Task: estimate the r²SCAN result for NbTaO5 [Pmc21, No. 26] (remark: doubtful: it includes the strain energy of another functional's geometry).
Answer: mixing enthalpy with respect to Pbam Ta2O5 and Pbam Nb2O5 1.732 meV/atom

Q: What does r²SCAN give for BaTeO3 [P21/m, No. 11]?
A: The calculated energy band gap is 3.10 eV.
As measured, BaTeO3 (P21/m) has a band gap of 3.7 eV (powder, diffuse reflectance).